Simulation summary

Cd3STeSe in Cm; PBEsol (remark: doubtful: the gap is so narrow that the bands may be inverted); electron effective mass 0.05 m₀
tetragonal In₂AlNP₂ in I-4m2, #119; HSE06; average volume per atom 20.2 Å3/atom
tetragonal LiYTe₂ in I4₁/amd, #141; r2SCANh; calculated smallest direct gap 1.759 eV
rhombohedral Mg₂Cu₃Ge in R-3m, #166; PBEsol; ρ0λ along c 11.93 10⁻¹⁶ Ω m²
cubic MgHfIrGa in F-43m, #216; MS0; ΔEf -0.57 eV atom⁻¹
trigonal erbium oxysulfide in P-3m1, #164; PBEsol; magnetic moment 1.20 Bohr magnetons per atom
Na2PtI6 in R-3; HSE06+D3(BJ); calculated smallest direct gap 2.028 eV; orientationally averaged effective hole mass (harmonic average) 0.510 m₀; Hill-averaged shear modulus GH 9.67 GPa; E_Hill 24.78 GPa; elastic stiffness coefficient c11 34.49 GPa; elastic stiffness coefficient c12 13.60 GPa
orthorhombic Cs₂K₂NaLi₃Te₄ in Fmm2, #42; HSE06 (remark: doubtful: it includes the strain energy of another functional's geometry); alloy formation enthalpy from the P4mm parent compounds CsKNa₂Te₂ and CsKLi₂Te₂ 10.02 meV per atom
monoclinic V₃Zn₆Al₂Ga in C2/m, #12, at 2 GPa; PET-OMAD-S (machine-learned potential); average volume per atom 13.4 Å3/atom
rhombohedral Ba₂LaRuO₆ in R-3, #148; B1WC (remark: not the ground state); max. atomic spin moment ms 2.102 Bohr magnetons [measured: Ba2LaRuO6 (P-1): ordered moment 1.96 μB (powder, for Ru, neutron diffraction)]
AgCuAl6 in Fm-3m; PBEsol; compression modulus 96 GPa
tetragonal Cs₂KRbCa₄Sb₄ in I4mm, #107, -1.5% uniaxial strain along [100]; r2SCAN; calculated smallest direct gap 1.957 eV
zinc aluminate spinel; PBEsol (remark: without LO-TO splitting); highest-frequency Γ mode without LO–TO splitting 751 cm^-1 [measured: highest zone-centre phonon 758 cm⁻¹ (single crystal, Raman)]
K3Sc3Se2STe3 in Cm, +1.6% uniaxial strain along [100]; r2SCAN+SOC; E_strain 1.419 meV per atom; σ (uniaxial, tension positive) 0.992 GPa
orthorhombic Nb₅Ni in Cmmm, #65, +2% biaxial strain in the (001) plane, other dimensions held; PBEsol (remark: without LO-TO splitting); highest-frequency Γ mode without LO–TO splitting 239 cm^-1
cubic MgZrCuAg in F-43m, #216; EAM (force field); compression modulus 99 GPa
monoclinic CdHgBi₂As₂ in Pm, #6; PBEsol; average volume per atom 25.9 Å3/atom
orthorhombic BaCaSe₆ in Amm2, #38; HSE06; average volume per atom 31.6 Å3/atom
rhombohedral W₂Nb₅ in R-3m, #166, on the lattice of Ta2Nb5; MACE-MPA-0 (machine-learned potential); lowest Γ-point phonon frequency excluding acoustic modes (imaginary reported as negative) 113.8 cm^-1
tetragonal Cu₂InGaS₄ in I-4, #82, +1.8% shear strain between [001] and [110]; PBEsol; calculated VBM–CBM gap 0.38 eV
2H-silver aluminate; GAM; average volume per atom 11.7 Å3/atom [measured: volume 11.09 Å³/atom (diffraction)]
Nb3MoRu2 in Cmmm, -1.5% biaxial strain in the (001) plane; PBEsol; electronic DOS in a window of about ±0.2 eV centered on the Fermi energy 0.724 states/eV per atom; E_strain 8.323 meV per atom; average in-plane stress (tensile positive) -5.535 GPa
Ca4RuIr3Ga2Si2 in Fmm2; PBEsol; compression modulus 72 GPa
rhombohedral ScLiTe₂ in R3m, #160; TASK; orientationally averaged effective hole mass (harmonic average) 0.343 m₀
orthorhombic MgHg₂ZnTe₄ in Pmm2, #25; r2SCAN+D3(BJ); orientationally averaged effective hole mass (harmonic average) 0.166 m₀
monoclinic MgPt₂Si₂ in C2/m, #12; WC; ΔEf -0.72 eV atom⁻¹
tetragonal Ag₂CoAl₃ in P4/mmm, #123, on the lattice of Ir2CoAl3; PBEsol (remark: without LO-TO splitting); highest-frequency Γ mode without LO–TO splitting 464 cm^-1
monoclinic MgAgAl₄ in C2/m, #12, +0.8% biaxial strain in the (001) plane; PET-OMat-S (machine-learned potential); E_strain 0.488 meV per atom; average in-plane stress (tensile positive) 0.571 GPa
tetragonal Ti₂Ni in I4/mmm, #139, +2.4% biaxial strain in the (001) plane, other dimensions held; HSE06 (remark: without LO-TO splitting); highest-frequency Γ mode without LO–TO splitting 315 cm^-1
monoclinic LiGaSTe in Cc, #9; HSE06; calculated VBM–CBM gap 3.05 eV
orthorhombic Zr₂RhP in Amm2, #38, on the lattice of Zr2NiP; HSE06; electronic DOS in a window of about ±0.2 eV centered on the Fermi energy 0.578 states/eV per atom; average Fermi velocity 4.350 10⁵ m/s
monoclinic Pd₁₀ZnIn in C2/m, #12; HISS; electronic DOS in a window of about ±0.4 eV centered on the Fermi energy 0.657 states/eV per atom